Simulation summary

WGeSiO6 (space group P2, #3), (010)-plane biaxial strain: +1.6%, cell clamped out of plane; rev-vdW-DF2; calculated smallest direct gap 2.872 eV
Zn2SSe (space group P3m1, #156), biaxially strained by +1.5% in the (0001) plane; HSE06@PBE; calculated smallest direct gap 2.544 eV
Zr2CaSrO6 (space group P4/mmm, #123); PBEsol; calculated smallest direct gap 3.549 eV
ZnMgO2 (space group R-3m, #166); WC; calculated smallest direct gap 2.913 eV [expt.: ZnMgO2 (alloy, P63mc): band gap = 4.5 eV (film)]
orthorhombic Ti2La2O7 (space group Cmc2_1, #36), sheared by +3% between the [001] and [100] axes; LDA; calculated smallest direct gap 2.931 eV [expt.: unstrained Ti2La2O7 (P21): optical gap = 4.0 eV]
antifluorite Na2Se (space group Fm-3m), -2% uniaxial strain along [001]; GW (G0W0 from PBE); calculated smallest direct gap 3.473 eV
InAl2YN4 (space group P2/m, #10), at the lattice parameters of YSc2InN4; r²SCAN; calculated smallest direct gap 0.937 eV
4H-ZnS (space group P63mc), +1.5% biaxial strain in the (0001) plane; LDA; calculated smallest direct gap 2.048 eV [expt.: unstrained ZnS (4H, P63mc): band gap = 3.85 eV]